Computed values

niobium tungsten oxide (NbWO$_{4}$) (space group Cmmm, #65), (001)-plane biaxial strain: -0.8% / PBE / volume per atom: 11.5 Å^3/atom
zirconium titanium silicide (ZrTiSi$_{2}$) (space group P2$_{1}$/m, #11), (100)-plane biaxial strain: +1% / SevenNet-0 (machine-learned potential) / volume per atom: 16.6 Å^3/atom
Pb2Ge2Se3Te3 (space group Cm), +3% biaxial strain in the (001) plane / LDA / volume per atom: 26.5 Å^3/atom
potassium lithium silver iodide (KLiAgI$_{3}$) (space group Pmm2, #25) / PET-MAD-S 1.6 (machine-learned potential) / volume per atom: 35.6 Å^3/atom
In2PBr (space group P-6m2), at 1 GPa / rev-vdW-DF2 / volume per atom: 33.4 Å^3/atom
Hf$_{3}$Zr$_{2}$NiSn$_{3}$ intermetallic (space group P6$_{3}$/mcm, #193) / PBE / volume per atom: 20.8 Å^3/atom
cesium platinum carbide (Cs$_{2}$PtC$_{2}$) (space group P$\bar{3}$m1, #164) / r²SCAN / volume per atom: 29.4 Å^3/atom [observed: volume 28.71 Å³/atom (diffraction)]
lanthanum antimonide (La$_{2}$Sb) (space group I4/mmm, #139), (001)-plane biaxial strain: -1% / PBE / volume per atom: 32.4 Å^3/atom [observed: unstrained La2Sb (I4/mmm): volume 32.32 Å³/atom (diffraction)]
magnesium zinc oxide (MgZnO$_{2}$) (space group P3m1, #156), (0001)-plane biaxial strain: -3% / PBEsol / volume per atom: 11.5 Å^3/atom
MoSiC2 (space group P-4m2) / SevenNet-l3i5 (machine-learned potential) (remark: doubtful: it relaxed to a cell whose proportions differ from the given one's by over 8%) / volume per atom: 11.5 Å^3/atom
Mn$_{3}$IrAl$_{3}$Sn intermetallic (space group P$\bar{6}$m2, #187), (0001)-plane biaxial strain: -1.6% / PBE / volume per atom: 14.0 Å^3/atom
Tl2CdSnTe4 (space group I-42m), +1.5% uniaxial strain along [110] / MACE-MPA-0 (machine-learned potential) / volume per atom: 35.5 Å^3/atom [observed: unstrained Tl2CdSnTe4 (I-42m): volume 32.02 Å³/atom (175 K, diffraction)]
aluminum indium nitride (AlInN$_{2}$) (space group Amm2, #38) / PBE+D3(BJ) / volume per atom: 13.8 Å^3/atom
zirconium molybdenum sulfide (ZrMoS$_{4}$) (space group P$\bar{6}$m2, #187) / GFN1-xTB (tight binding) (remark: doubtful: it relaxed to a cell whose proportions differ from the given one's by over 8%) / volume per atom: 19.5 Å^3/atom
HfZr2Nb2N5 (space group I4mm), at 20 GPa / MS2 / volume per atom: 10.6 Å^3/atom
tantalum oxide (Ta$_{2}$O$_{5}$) (space group Pbam, #55) / PBEsol / volume per atom: 17.4 Å^3/atom [observed: Ta2O5 (Pmmm): volume 12.73 Å³/atom (diffraction)]
ScB$_{4}$P$_{5}$ (space group R3m, #160) / PET-OMat-S (machine-learned potential) / volume per atom: 13.5 Å^3/atom
titanium tin selenide (TiSnSe$_{4}$) (space group P2/m, #10) / rVV10 / volume per atom: 25.1 Å^3/atom
SnSi5 (space group P21/m), -2% biaxial strain in the (001) plane / LDA / volume per atom: 21.3 Å^3/atom
Na$_{2}$H$_{4}$NiSe$_{2}$O$_{10}$ (space group P$\bar{1}$, #2) / MACE-MPA-0 (machine-learned potential) / volume per atom: 11.3 Å^3/atom
barium zirconium titanium oxide (Ba$_{2}$Zr$_{2}$Ti$_{3}$O$_{12}$) (space group R$\bar{3}$, #148) / SevenNet-l3i5+D3(BJ) (machine-learned potential) / volume per atom: 12.8 Å^3/atom
nickel tungsten oxide (NiWO$_{4}$) (space group P2/c, #13), ferromagnetic (001) planes stacked antiferromagnetically / PBE / volume per atom: 10.9 Å^3/atom [observed: NiWO4 (P2/c): volume 10.65 Å³/atom (diffraction)]
MgGeN$_{2}$ (space group R$\bar{3}$m, #166) / revTPSS / volume per atom: 13.7 Å^3/atom
Pb$_{3}$CGe$_{2}$ (space group I$\bar{4}$m2, #119) / PBEsol / volume per atom: 26.6 Å^3/atom
LaCo$_{2}$Ga intermetallic (space group Pnma, #62) / PBE / volume per atom: 17.8 Å^3/atom
barium titanium tin oxide (Ba$_{2}$TiSnO$_{6}$) (space group P4mm, #99), +3% [110] uniaxial strain / rigid-ion Morse (force field) (remark: doubtful) / volume per atom: 13.6 Å^3/atom
FeCoNi2 (space group R-3m), -1% biaxial strain in the (0001) plane / AM05 / volume per atom: 10.4 Å^3/atom
ZrHfSi$_{2}$O$_{8}$ (space group I$\bar{4}$m2, #119), (001)-plane biaxial strain: +1.5% / SevenNet-l3i5 (machine-learned potential) / volume per atom: 11.4 Å^3/atom
ZrPtSi (space group Pnma) / r²SCAN / volume per atom: 16.3 Å^3/atom [observed: volume 16.17 Å³/atom (295 K, diffraction)]
lanthanum yttrium aluminum oxide (LaYAl$_{2}$O$_{6}$) (space group R32, #155) / PET-OMat-S (machine-learned potential) / volume per atom: 10.8 Å^3/atom
cubic NbBaO$_{3}$ / SCAN / volume per atom: 14.1 Å^3/atom [observed: volume 13.18 Å³/atom (diffraction)]
iridium cobalt nickel silicide (IrCoNi$_{2}$Si$_{8}$) (space group R3m, #160), at 6 GPa / PBEsol / volume per atom: 13.0 Å^3/atom